Crystal & Symmetry & System & Method & Volume per atom [Å³ per atom] & experimental value \\
\hline
hexagonal AgCaAs & P-6m2 & - & GGA-PBEsol & 21.8 & AgCaAs (P-62m): volume = 21.32 Å³/atom (diffraction) \\
rhombohedral CsIO$_{3}$ & R3m & -2.4% isotropic strain within the (0001) plane & PET-OMat-S (machine-learned potential) & 21.2 & unstrained CsIO3 (R3m): volume = 20.37 Å³/atom (296 K, diffraction) \\
rhombohedral ZnNa$_{4}$Sb$_{2}$ & R-3m & - & PET-MAD-S 1.6+D3(BJ) (machine-learned potential) & 30.8 & - \\
β-V$_{2}$O$_{5}$ & - & +2% isotropic strain within the (001) plane & PET-OMAD-S+D3(BJ) (machine-learned potential) & 11.2 & unstrained V2O5 (Pmmn): volume = 12.91 Å³/atom (diffraction) \\
tetragonal InVHf$_{2}$ & P4/mmm & +0.5% isotropic strain within the (001) plane & GGA-PBEsol & 19.2 & - \\
cubic BiHgBaRb & F-43m & - & TPSS & 39.2 & - \\
tetragonal Ni$_{2}$TiTa & P4/mmm & - & LDA & 13.2 & - \\
B20 MnSi & P213 & +0.5% uniaxial strain along [001] & GGA-PBEsol & 11.3 & unstrained MnSi (P213): volume = 11.82 Å³/atom (diffraction) \\
Mo2W2S5Te3 & P3m1 & - & r2SCAN+rVV10 & 20.5 & - \\
URh2Si2 & Fmmm & +2.25% biaxial strain in the (110) plane & GGA-PBEsol & 16.3 & unstrained URh2Si2 (I4/mmm): volume = 16.10 Å³/atom (diffraction) \\
BaSrCa4P2Bi2 & P4mm & P4mm order with 0% unlike pairs & GGA-PBEsol & 35.5 & - \\
orthorhombic PtSi$_{4}$ & Ccce & 2.5 GPa & r²SCAN & 15.0 & - \\
Cu3Ag & Pmm2 & - & HSE06 & 13.6 & - \\
Pd3S & Cmcm & -3% uniaxial strain along [100] & r²SCAN & 15.7 & - \\
trigonal CVMo & P3m1 & - & r²SCAN & 11.7 & - \\
Ti5IrGa2 & I4/mmm & - & HSE06 & 15.4 & - \\